DFT results

Cd5HgSSe5 [R3] by DFT-HSE06 -> calculated lowest direct band-gap energy E_dir 1.315 eV
TiSiC2 [P3m1, No. 156], -1% axial strain in the [0001] direction by DFT-HSE06 -> calculated electronic band gap 1.74 eV
Li3Fr2IBr4 [Cm, No. 8] by r2SCAN+D3(BJ)-ATM -> electron effective mass 0.34 mₑ
Ba3In2O6 [I4/mmm] by DFT-r2SCAN -> lowest zone-centre optic mode frequency (negative when imaginary) 59.88 cm-1, directionally averaged lattice thermal conductivity κ_L at 300 K 2.448 W m⁻¹ K⁻¹, κ_ph(300 K) perpendicular to the c axis 2.668 W m⁻¹ K⁻¹, c-axis phonon thermal conductivity κ_ph at T = 300 K 2.008 W m⁻¹ K⁻¹, average κ_L at 300 K (isotopically pure) 2.450 W m⁻¹ K⁻¹
Zr2HfN3 [P-6m2, No. 187], lattice fixed to that of HfNb2N3 by DFT-PBEsol -> calculated electronic band gap 0.00 eV
AgMoFr2Br6 [Fm-3m, No. 225] by optPBE-vdW -> lowest zone-centre optic mode frequency (negative when imaginary) 26.59 cm-1
Ba2SiGeO6 [P2_1, No. 4] by DFT-r2SCAN -> Voigt–Reuss–Hill shear modulus 31.40 GPa, E_Hill 79.53 GPa, ν (Hill average) 0.267, longitudinal wave velocity of the polycrystalline aggregate 4.581 km/s, aggregate shear-wave velocity V_S 2.585 km/s
BiK3F6 [R3, No. 146] by DFT-r2SCAN -> electron effective mass 1.51 mₑ
MnFeZn4 [P4/mmm], +1.6% uniaxial strain along [100] by PET-OMat-S (machine-learned potential) (remark: without LO-TO splitting) -> highest optical phonon frequency at Γ 230 cm-1
hexagonal mercury monoxide by vdW-DF-cx -> average volume per atom 16.5 Å3/atom [experimental value: HgO (Imm2): volume 16.13 Å³/atom (diffraction)]
wurtzite zinc telluride [P6_3mc, No. 186] by DFT (LDA) -> calculated electronic band gap 1.03 eV [experimental value: ZnTe (P63mc): band gap 2.3 eV (nanostructure, micro-photoluminescence of single nanowires at room temperature)]
Ga4Cu2As2Se3S [C2, No. 5] by PET-MAD-S 1.6 (machine-learned potential) -> average volume per atom 21.7 Å3/atom
CdBe4Te5 [I-4m2, No. 119] by PET-OMat-S (machine-learned potential) -> Voigt–Reuss–Hill shear modulus 30.05 GPa, E_Hill 75.17 GPa, single-crystal elastic constant C11 94.35 GPa, single-crystal elastic constant C12 17.86 GPa, single-crystal elastic constant C13 35.96 GPa, single-crystal elastic constant C33 84.23 GPa
Zn2BeMgSe4 [R3m, No. 160] by DFT-PBEsol -> reciprocal of the direction-averaged inverse hole effective mass 0.348 mₑ, Voigt–Reuss–Hill shear modulus 25.66 GPa, E_Hill 67.64 GPa, single-crystal elastic constant C11 100.6 GPa, single-crystal elastic constant C12 42.93 GPa
BaMgAg2Si [I-4m2] by DFT-r2SCAN -> ρ_0 × λ (∥ c) 34.04 10⁻¹⁶ Ω m²
Cu2GeO3 [Cc, No. 9] by DFT-PBEsol -> heat of formation -0.88 eV per atom
In3Al3Co4Mn2 [I4/mmm, No. 139] by DFT-PBEsol -> calculated electronic band gap 0.00 eV
IrRuTiMg [F-43m, No. 216] by TPSS -> average volume per atom 14.6 Å3/atom
hexagonal gallium monophosphide by DFT-PBEsol -> average volume per atom 20.1 Å3/atom [experimental value: GaP (F-43m): volume 20.24 Å³/atom (diffraction)]
FeGeN2 [P63/mmc] by DFT-PBEsol -> density 6.485 g/cc, mean distance to the closest neighbouring atom 1.916 angstrom, lattice parameter a 2.805 angstrom, length of lattice vector c 11.76 angstrom, average distance from the Fe site to its 6 nearest neighbors 1.916 angstrom
ZnCdMg2O4 [Cm, No. 8], (001) plane strained biaxially by +1% by DFT-r2SCAN -> lattice parameter a 12.17 angstrom, unit-cell parameter b 3.375 angstrom, length of lattice vector c 5.748 angstrom, density 4.650 g/cc, mean distance to the closest neighbouring atom 1.998 angstrom, minimum first-shell distance around Cd 2.146 angstrom
CdGa2S4 (cadmium gallium sulfide) [P-42m, No. 111] by DFT-r2SCAN -> average volume per atom 22.7 Å3/atom [experimental value: CdGa2S4 (I-4): volume 22.37 Å³/atom (diffraction)]
AlBiO3 [R-3, No. 148] by DFT-PBEsol -> average volume per atom 14.1 Å3/atom
V2In [I4/mmm] by DFT-PBEsol -> single-crystal elastic constant C13 94.69 GPa, single-crystal elastic constant C33 218.2 GPa, single-crystal elastic constant C44 111.4 GPa, ν (Hill average) 0.244, longitudinal wave velocity of the polycrystalline aggregate 5.897 km/s, aggregate shear-wave velocity V_S 3.433 km/s